Ga2InNi6Mn3 (space group #164) | DFT (PBEsol) | magnetic moment: 1.0 μ_B/atom
Cu3Fe2VO6 (space group P-3m1) | r2SCAN meta-GGA | magnetic moment: 0.0 μ_B/atom
double perovskite OsCaBa2O6 | revPBE | magnetic moment: 0.2 μ_B/atom
MnTiP2 (space group P-3m1) | r2SCAN meta-GGA | magnetic moment: 0.8 μ_B/atom
ReMoS4 (space group #187) | rev-vdW-DF2 | magnetic moment: 0.0 μ_B/atom
FePd (space group R-3m), -3% biaxial strain in the (0001) plane | DFT (PBE) | magnetic moment: 1.6 μ_B/atom; vs experiment: unstrained FePd (alloy, Fm-3m): saturation moment per atom 1.685 μB (magnetic induction)
PdCo2Fe3 (space group #65), cell parameters taken from Fe3Co2Ni | DFT (PBEsol) | magnetic moment: 2.0 μ_B/atom
MnCdO2 (space group #12), under uniaxial strain of +1.6% in the [100] direction | PBE+U | magnetic moment: 0.0 μ_B/atom